- post-aragonite BaCO₃: HSE06 calculated Eg (direct) 6.52 eV, calculated Eg (with SOC) 6.46 eV, mass per unit volume 4.85 g cm⁻³, E_compound − E_competing phases 76 meV atom⁻¹; vs expt.: BaCO3 (Pnma): density = 4.29 g/cm³ (293 K)
- monoclinic B₆CuSe₂ (C2/c): HSE06 calculated Eg (direct) 1.63 eV
- orthorhombic CdInPS (Pmn2₁): HSE06 calculated Eg (direct) 1.59 eV
- rhombohedral ordered Ga₀.₅Al₀.₅As₀.₅P₀.₅ (R3m): HSE06 calculated Eg (direct) 2.07 eV, calculated Eg (with SOC) 1.98 eV, mass per unit volume 3.88 g cm⁻³, E_compound − E_competing phases 34 meV atom⁻¹
- SrMg3Al2Si2O10F2 (C2): HSE06 calculated Eg (direct) 6.86 eV, mass per unit volume 3.32 g cm⁻³
- rhombohedral MnNiO₃ (R3c): r2SCAN+U calculated Eg (direct) 1.26 eV; vs expt.: MnNiO3 (rhombohedral, R-3): band gap = 2.2 eV (nanostructure, UV-visible absorption)
- Be2Nb2O7 (P-1): HSE06 calculated Eg (direct) 4.67 eV, mass per unit volume 4.14 g cm⁻³
- tetragonal Ba₃NiO₄ (I4/mmm): HSE06 calculated Eg (direct) 3.66 eV, calculated Eg (with SOC) 3.49 eV
- monoclinic AlBe₂LiS₄ (Pc): HSEsol calculated Eg (direct) 4.81 eV, mass per unit volume 2.28 g cm⁻³, E_compound − E_competing phases 36 meV atom⁻¹
- CaBeAlSiAs (P3m1): r2SCAN calculated Eg (direct) 1.34 eV
- orthorhombic BCuSe₂ (Pna2₁): HSE06 calculated Eg (direct) 2.97 eV, mass per unit volume 5.66 g cm⁻³
- monoclinic Bi₂NbRb₇Sb₂ (P2₁): r2SCANh calculated Eg (direct) 1.50 eV, mass per unit volume 4.23 g cm⁻³, E_compound − E_competing phases 23 meV atom⁻¹